First-principles data

rVV10 run on C40H60N2O6 [P-1], P = 4 GPa finished: average volume per atom = 7 A^3/atom [measured: C40H60N2O6 (P-1) at ambient pressure: volume = 8.25 Å³/atom (120 K, diffraction)]
PET-OMat-S (machine-learned potential) run on Al4Ni2AgIr [I4mm] finished: average volume per atom = 14 A^3/atom
PET-OMAD-S (machine-learned potential) run on Ag3Hg4 [I4/mmm] finished: average volume per atom = 19 A^3/atom
r2SCAN run on MoSc6O12 [R-3] finished: bulk modulus B_0 = 179 GPa